Simulation summary

Ge3Si3N8 (Pm), -3% biaxial strain in the (001) plane, other dimensions held by HSE06@PBE → theoretical minimum direct band gap 5.084 eV
rutile (TiO₂), +1.2% biaxial strain in the (001) plane by HSE03 → theoretical minimum direct band gap 3.045 eV; vs experimental value: unstrained TiO2 (rutile, P42/mnm): smallest direct gap 3.2 eV
Lu₂O₂Se (P-3m1), on the lattice of Pr2O2Se by PBE+D3(BJ)+U → theoretical minimum direct band gap 1.635 eV
HfZrO4 (P-4m2), +1.5% biaxial strain in the (001) plane by HSE06@PBE → theoretical minimum direct band gap 6.102 eV
HfS₃ (hafnium sulfide) (P2₁/m), +4.5% biaxial strain in the (001) plane, other dimensions held by PBE0 → theoretical minimum direct band gap 3.016 eV; vs experimental value: HfS3 (monoclinic ZrSe3-type, P21/m): smallest direct gap 2.3 eV (nanostructure, UV-vis-NIR absorption)
Al₇Te₁₀ (aluminum telluride) (R32) by HSE06@PBE → theoretical minimum direct band gap 2.248 eV
Sr₃SO₆ (Cmcm), at 2 GPa by HSE06@PBE → theoretical minimum direct band gap 3.494 eV
SnMgO₂ (tin magnesium oxide) (P4/nmm) by DFT-PBEsol → theoretical minimum direct band gap 1.702 eV
CsPbBr2Cl (P4/mmm), +2% biaxial strain in the (110) plane by GW (G0W0 from PBE) → theoretical minimum direct band gap 2.373 eV; vs experimental value: unstrained CsPbBr2Cl (alloy, Pnma): band gap 2.59 eV
Ga₃AlN₄ (gallium aluminum nitride) (Pm), -1.5% biaxial strain in the (001) plane by PBE+D3(BJ) → theoretical minimum direct band gap 2.330 eV; vs experimental value: Ga3AlN4 (alloy, P63mc): band gap 3.95 eV (film, 106 nm, 300 K, spectroscopic ellipsometry)
GeTe (Pnma) by AM05 → theoretical minimum direct band gap 0.674 eV
Na₄SnO₄ (sodium tin oxide) (P-1), -1.5% uniaxial strain along [001] by DFT-r2SCAN → theoretical minimum direct band gap 2.727 eV
cubic perovskite YAlO3 (Pm-3m) by PBE0 → theoretical minimum direct band gap 5.837 eV
w-BN (P63mc), +3% uniaxial strain along [0001], other dimensions held by GW (G0W0 from PBE) → theoretical minimum direct band gap 9.658 eV; vs experimental value: BN (hexagonal (layered), P63/mmc): smallest direct gap 6.42 eV (film, 300 K, photocurrent excitation spectroscopy)
RbKAs2F12 (P-1), +0.8% biaxial strain in the (001) plane by HSE06@PBE → theoretical minimum direct band gap 7.768 eV
YNbO₄ (yttrium niobium oxide) (P-4m2) by GW (G0W0 from PBE) → theoretical minimum direct band gap 3.113 eV; vs experimental value: YNbO4 (C2/c): band gap 4.1 eV